Simulation summary

We ran DFT (PBEsol) on AgSbTe2 (R-3m) and found that its length of lattice vector a is 4.279 Å and its unit-cell edge length c is 20.39 Å. Measurements on it find a = 4.295, c = 21.073 Å (neutron powder diffraction).
When the (1 1 0) facet of titanium monosilicide (TiSi) (Fm-3m) (t_film = 5.4 Å) is calculated with DFT (PBEsol), the average DOS within approximately ±0.2 eV of the Fermi level is 0.836 states/eV per atom.
When molybdenum dioxydichloride (MoO2Cl2) (Pmc21) is calculated with DFT (PBEsol), the theoretical electronic band gap is 1.9 eV.
We ran DFT (PBEsol) on the (1 1 0) facet of CoPtNi intermetallic (I4mm) (t_film = 5.6 Å) and found that its work function is 5.2 eV.
When the S-phase Al2CuMg (0 0 1) surface (t_film = 3.5 Å) is calculated with DFT (r2SCAN), the work function is 4.2 eV.
We ran DFT (PBE) on a (001) film of ZrSi2 (about 9 Å thick, with Hf for the outermost Zr) and found that its nearest-neighbor distance averaged over all atoms is 2.540 Å, its out-of-plane distance between the outermost atoms is 7.633 Å and its minimum distance d_min from a substitution site to any atom in the rest of the slab is 2.662 Å.
We ran MS2 on RuPt2 (Immm) and found that its average DOS within approximately ±0.4 eV of the Fermi level is 1.326 states/eV per atom.
We ran DFT (PBEsol) on the (11-20) surface of InAlS3 (R3c) (9.4 Å film) and found that its valence band maximum below the vacuum level is 6.2 eV.
We ran SevenNet-l3i5 (machine-learned potential) on F_O (next to 2 Ti) in barium tantalum titanium oxide Ba3TaTi2O9 (P-3m1) (1/18 substitution) and found that its ΔE_sub is -0.1 eV.
We ran revPBE on the O6PbSrTiZr (1 0 0) surface (I-4) (t_film = 11.4 Å) and found that its valence band maximum below the vacuum level is 5.5 eV.
When the (11-20) surface of hexagonal CsMgCl3 (P63/mmc) (14.9 Å film) is calculated with DFT (PBEsol), the valence band maximum below the vacuum level is 6.6 eV.
We ran DFT (LDA) on the (001) surface of alpha-CsReO4 (I41/amd) (14.7 Å film) and found that its EA is 3.5 eV.
We ran r²SCAN+rVV10 on B2 CoGa (Pm-3m) and found that its average DOS within approximately ±0.4 eV of the Fermi level is 0.533 states/eV per atom.
When BaHfO6SrTi (Pmmm) is calculated with DFT (r2SCAN) (remark: doubtful), the harmonic average of the effective mass of holes over crystal directions is 1.297 m_e.
When HgMgS4Se2Zn4 (Cm) is calculated with DFT (PBE), the harmonic average of the effective mass of holes over crystal directions is 0.411 m_e and the mixing energy relative to HgZn5S4Se2 and HgMg5S4Se2 in the Cm structure is 4.895 meV atom⁻¹.
We ran DFT (PBEsol) on the (11-20) facet of zinc silicon diphosphide (ZnSiP2) (P3m1) (t_film = 7.5 Å) and found that its valence band maximum below the vacuum level is 5.2 eV.